At the PET-OMat-S (machine-learned potential) level, trigonal BiSnCu2 [P3m1, no. 156] shows a Voigt–Reuss–Hill shear modulus of 23.87 GPa, an isotropic Young's modulus in the Voigt–Reuss–Hill (VRH) scheme of 64.16 GPa, a maximum phonon frequency at Γ (simulation cell) of 217.3 cm⁻¹, an energy measured from that of the P-3m1 ordering with an unlike-pair fraction of 50% of -1.161 meV per atom, a VRH Poisson's ratio of 0.344 and a vL (polycrystal) of 3.307 km s⁻¹.
According to r²SCAN+D4, monoclinic Hg2MgS3 [Cm, no. 8] (Imm2-ordered) has a volume per atom of 24.6 A^3/atom.
According to r2SCAN, trigonal Zr2Hf2CN3 [P3m1, no. 156] (at a pressure of 3 GPa) has a volume per atom of 11.9 A^3/atom.
According to r2SCAN, tetragonal Pb2AgPdCa [I-4m2, no. 119] has a D(E) averaged from about 0.2 eV below to about 0.2 eV above EF of 0.474 states/eV per atom.
According to r2SCAN, orthorhombic Ga5NAs4 [Imm2, no. 44] has a volume per atom of 20.1 A^3/atom.
According to optB86b-vdW, monoclinic iron dibromide [C2/m, no. 12] (at the lattice parameters of MnBr2) has a net magnetic moment μ of 0.00 μB per atom. Measurements on unstrained FeBr2 (P-3m1) find a saturation moment per atom of 1.416 μB (in a saturating field, 4.2 K, magnetization above the metamagnetic transition at 3.15 T).
According to r2SCAN, rhombohedral NiSbSn [R-3m, no. 166] (-1.5% (0001) biaxial strain) has a volume per atom of 20.8 A^3/atom.
According to PET-OMat-S (machine-learned potential), M'-gadolinium orthotantalate has a volume per atom of 13.0 A^3/atom. In experiments on GdTaO4 (P2/c), the volume is 12.61 Å³/atom (diffraction).
At the HSE06 level, tetragonal CuPt5P [P4/mmm, no. 123] (-0.75% (001) biaxial strain) shows a calculated bandgap of 0.00 eV.
At the r2SCAN level, Zr4IrZn3 [Pmmm] (remark: doubtful: it relaxed to a cell whose proportions differ from the given one's by over 8%; without LO-TO splitting) shows a maximum zone-center phonon frequency (no LO-TO splitting) of 247 cm⁻¹.
According to PET-OMat-S (machine-learned potential), trigonal InGeP [P3m1, no. 156] has a softest optical mode frequency at q = 0 (negative if unstable) of 47.42 cm⁻¹.
According to vdW-DF-cx, tetragonal Ga2NiCo2AuFe2 [P-4m2, no. 115] has a calculated bandgap of 0.00 eV.
According to PBEsol, NbCoCu4 [F-43m] (remark: without LO-TO splitting) has a maximum zone-center phonon frequency (no LO-TO splitting) of 418 cm⁻¹.
According to BEEF-vdW, PdCu4 [Immm] has a volume per atom of 13.1 A^3/atom. In experiments on PdCu4 (P42/m), the volume is 12.44 Å³/atom (diffraction).
At the HSE06 level, Ta6V2Pt [Immm] shows a calculated bandgap of 0.00 eV.
According to optB88-vdW, triclinic C10H8Cl2CuI2N2 [P-1, no. 2] has an average electron effective mass of 3.11 mₑ.
According to HSE06, monoclinic ZnCu2GeS2Te2 [C2, no. 5] (+1.2% (001) biaxial strain) has a calculated smallest direct gap of 1.085 eV, an energy difference ΔE with respect to the unstrained lattice of 1.985 meV per atom and a ⟨σ∥⟩ (tension positive) of 1.146 GPa.
According to PBEsol, Cr3Co [Pm-3n] has a net magnetic moment μ of 0.35 μB per atom.
According to PET-OMat-S (machine-learned potential), cubic FeNaK2Br6 [Fm-3m, no. 225] (remark: not the ground state) has a B0 of 20 GPa.
At the LDA level, trigonal Re2Mo2S3Te5 [P3m1, no. 156] shows a D(E) averaged from about 0.4 eV below to about 0.4 eV above EF of 0.472 states/eV per atom and a largest single-site spin moment (m_max) of 0.000 Bohr magnetons.
At the r²SCAN+SOC level, CaIn2Sb [P4/mmm] shows a formation energy from the elements of -0.49 eV/atom.
According to LDA, rhombohedral hafnium(IV) selenide [R-3m, no. 166] has a calculated bandgap of 0.00 eV. In experiments on HfSe2 (P-3m1), the band gap is 1.1 eV.
According to AM05, orthorhombic Fe2HfO [Cmmm, no. 65] (parallel spin configuration) has a net magnetic moment μ of 1.32 μB per atom.
At the r2SCAN level, orthorhombic In4NSb3 [Pmm2, no. 25] shows a calculated bandgap of 0.00 eV.
At the WC level, Ta2Si [I4/mmm] shows a D(E) averaged from about 0.2 eV below to about 0.2 eV above EF of 0.538 states/eV per atom and a mean carrier speed at the Fermi energy of 5.168 10⁵ m/s.
At the LDA level, monoclinic KH2I [P2_1/m, no. 11] shows a calculated smallest direct gap of 4.045 eV.
At the PBEsol level, orthorhombic CdZr2N [Cmcm, no. 63] shows a formation energy from the elements of -1.11 eV/atom.
According to HSE06, tetragonal SnK2MgS4 [P-42m, no. 111] (at the lattice parameters of MgAg2SnS4) (remark: doubtful) has a hole effective mass mh* harmonically averaged over directions of 2.053 mₑ.
According to r2SCAN, trigonal MoW4TaP6 [P3m1, no. 156] has a formation energy from the elements of 0.11 eV/atom.
At the MS-PBEl level, tetragonal Al4Ta2Sc [I4/mmm, no. 139] (remark: doubtful: it includes the strain energy of another functional's geometry) shows a formation energy from the elements of -0.35 eV/atom.
According to PBEsol, FeNi5 [P4/mmm] has a B0 of 223 GPa.
According to mBEEF, tetragonal Al2CaTe4 [P-42m, no. 111] has a formation energy from the elements of -0.84 eV/atom.